At the CHGNet 0.3.0 (machine-learned potential) level, ordered GaP0.375As0.625 in P2 (-1.5% [100] uniaxial strain) shows an E(ε) − E(0) of 0.500 meV/atom and a uniaxial stress (tension positive) of -0.448 GPa.

According to GGA-PBEsol, an isolated sheet of SnPtSe4 (under an in-plane biaxial strain of +1%) has a mean distance to the closest neighbouring atom of 2.546 angstrom, an out-of-plane distance between the outermost atoms of 2.967 angstrom, a minimum distance from Pt to its nearest neighbors of 2.512 angstrom and a maximum distance from Pt to its first-shell neighbors of 2.517 angstrom.

According to MS2, a sheet of CrPSe4 has a magnetization M of 0.5 μB/atom.

At the PW91 level, NaNbO2 in P63/mmc shows a V/N of 11 Å^3/atom. In experiments on NaNbO2 (P63/mmc), the volume is 11.01 Å³/atom (diffraction).

According to GGA-PBEsol, Ni4AgCuSn2 in R-3m has a heat of formation of -0.1 eV per atom.

According to DFT-LDA, face-centered cubic titanium has a density of electronic states g(E) within roughly 0.2 eV on either side of the Fermi level of 1.588 states/eV per atom, an average Fermi velocity of 3.771 10⁵ m/s and a structural energy difference relative to the P6/mmm form of 75.50 meV/atom.

According to GGA-PBEsol, InScO3 in P3m1 (+2.4% (11-20) biaxial strain) (remark: doubtful) has a hole conductivity effective mass (directional harmonic mean) of 1.226 m_0.

At the PBE+D3(BJ) level, Hf3SSe4Te in P3m1 shows a heat of formation of -1.3 eV per atom.

According to GGA-PBEsol, Pb2SnHfO6 in P4/mmm has an electron band mass of 0.28 m_0.

According to r2SCAN+rVV10, WReTe4 in P-6m2 has a lattice parameter along the a axis of 3.619 angstrom, a c lattice constant of 13.85 angstrom, a calculated density of 9.303 g cm⁻³, a mean distance to the closest neighbouring atom of 2.708 angstrom, a minimum distance from Te to its nearest neighbors of 2.677 angstrom and a maximum distance from Te to its first-shell neighbors of 2.739 angstrom.

According to PW91, Ta2O5 (tantala) in Pmmn (+3% (100) biaxial strain) has a hole conductivity effective mass (directional harmonic mean) of 2.413 m_0.

According to GGA-PBE, ScInGe2Al2O8 in Pm (at a pressure of 3 GPa) has a V/N of 12 Å^3/atom.

According to CHGNet 0.3.0 (machine-learned potential), L12 LaPd3 has a V/N of 19 Å^3/atom. Measurements on it find a volume of 18.98 Å³/atom (diffraction).

At the r²SCAN level, TiMo4Cr3N8 in P3m1 shows a lattice parameter along the a axis of 2.807 angstrom, a c lattice constant of 21.77 angstrom, a calculated density of 7.821 g cm⁻³, a mean distance to the closest neighbouring atom of 2.093 angstrom, a minimum distance from N to its nearest neighbors of 2.028 angstrom and a maximum distance from N to its first-shell neighbors of 2.211 angstrom.

At the DFT-LDA level, antiperovskite Na3OCl (-1% (111) biaxial strain) shows a hole conductivity effective mass (directional harmonic mean) of 1.627 m_0, an E(ε) − E(0) of 0.799 meV/atom and an average of the two in-plane principal stresses (tension taken as positive) of -0.763 GPa.

At the PBE0@PBE level, cubic perovskite yttrium orthoaluminate shows a theoretical Eg^dir of 6.093 eV.